C15 HfV2 (space group Fd-3m)
functional: LDA
mean atomic volume: 15 Å³ per atom
expt.: volume = 16.80 Å³/atom (diffraction)

Ni5Mn3 (space group Im-3m, No. 229)
functional: PBE
mean atomic volume: 12 Å³ per atom

NbAl5 (space group R-3c)
functional: PET-OMat-S (machine-learned potential)
mean atomic volume: 16 Å³ per atom

Ni2Co2SiGe (space group P-6m2, No. 187), at 2 GPa
functional: PBE
DOS within ~0.2 eV of EF: 0.733 states/eV per atom

Cu2NiSnS4 (space group I-4), -0.75% biaxial strain in the (001) plane
functional: PBEsol
magnetization M: 0.1 μB per atom

Mo2SeS3, nanosheet, -1.2% uniaxial strain along a shortest lattice vector
functional: GFN1-xTB (tight binding)
directionally averaged hole effective mass (harmonic mean): 1.368 m₀
energy relative to the unstrained structure: 1.123 meV atom⁻¹
2D uniaxial stress σ (positive in tension): -0.974 N/m

SnNiAg2 (space group Pmmn, No. 59)
functional: PBE
mean atomic volume: 17 Å³ per atom

ZnCoO2 (space group P3m1, No. 156)
functional: PET-OMat-S (machine-learned potential)
remark: without LO-TO splitting
ω_max(Γ): 543 cm⁻¹

In4Se3S (space group Pm, No. 6)
functional: r2SCAN+D3(BJ)
calculated band gap: 0.8 eV

Ni6CoFe (space group P4/mmm, No. 123)
functional: PW91
remark: doubtful: it includes the strain energy of another functional's geometry
ΔEf: 0.0 eV atom⁻¹

AlGaLa2O6 (space group P4/mmm, No. 123)
functional: LDA
conduction-band effective mass: 0.54 m₀

SiSn (space group Pmma, No. 51), -1.6% biaxial strain in the (001) plane
functional: LDA
remark: doubtful
lowest ω_opt(Γ) (< 0 if imaginary): 50.49 cm⁻¹